First-principles data

In experiments on AlN (P63mc), the shear modulus is 126 GPa (ceramic, hot-pressed), the Young's modulus is 300 GPa (technical ceramic, density 3.0 g/cm3), the Poisson's ratio is 0.24 (ceramic), the C11 is 410.5 GPa (single crystal, 300 K), the C12 is 140 GPa (wurtzite, 300 K) and the C13 is 98.9 GPa (single crystal, 300 K). revTPSS predicts that AlN has a shear modulus (isotropic average) of 120 GPa, a Young's modulus (isotropic average) of 300 GPa, a Poisson coefficient ν in the isotropic approximation of 0.251, a C11 of 381 GPa, a C12 of 136 GPa and a C13 of 105 GPa.
In experiments on Zn3P2 (P42/nmc), the band gap is 1.5 eV (tetragonal, direct). PBEsol-1/2 predicts that alpha-Zn3P2 (No. 137) (with r2SCAN cell and atomic positions) has a calculated electronic band gap of 1.24 eV.